Computed values

HSE predicts that PbZrP2O8 in P-3m1 has a computed band-gap energy of 5.75 eV.

LDA predicts that ordered InP0.75Sb0.25 in Amm2 (-0.75% biaxial strain in the (100) plane) has a computed band-gap energy of 0.00 eV.

HSEsol predicts that SnZrCl6 in R-3 (on the lattice of SnZrBr6) has a computed band-gap energy of 3.18 eV.

HSE gives KRbMg3GeP4 in P2 (-2.4% uniaxial strain along [001]) a computed band-gap energy of 1.58 eV.

r²SCAN predicts that Cu3Sn in P63/mmc (+0.75% shear strain between [1-100] and [11-20]) has a computed band-gap energy of 0.00 eV. Experiment gives unstrained Cu3Sn (phase not stated) a band gap of 0 eV (a metal, no gap).

optB86b-vdW gives ordered Cd0.5Hg0.5Se0.25Te0.75 in R3m a computed band-gap energy of 0.00 eV.

HSE predicts that Sr2MgH6 in P-3m1 has a computed band-gap energy of 3.72 eV.

PBEsol+SOC predicts that Nb2PtV in P42/mmc has a computed band-gap energy of 0.00 eV.

rev-vdW-DF2 gives AgGaHf in P-6m2 (on the lattice of HfAgSi) a computed band-gap energy of 0.00 eV.

WC predicts that Al2In4PSb5 in P3m1 has a computed band-gap energy of 0.00 eV.

TM predicts that IrPt in P4/nmm has a computed band-gap energy of 0.00 eV.

HSE gives CaCuGe2Pt in I-4m2 a computed band-gap energy of 0.00 eV.

GW (G0W0@r2SCAN) predicts that AlB2P2As in I-4m2 has a computed band-gap energy of 1.42 eV.

PBE0 predicts that ordered In0.2Ga0.8Sb in R3m has a computed band-gap energy of 0.99 eV.

HSE predicts that zircon-type O4ScV has a computed band-gap energy of 4.25 eV. As measured, it has an optical gap of 3.49 eV (77 K, lowest band of the luminescence excitation spectrum).

r2SCANh gives ordered BaSe0.25Te0.75 in Pmmm (-2.4% biaxial strain in the (001) plane, other dimensions held) a computed band-gap energy of 2.36 eV.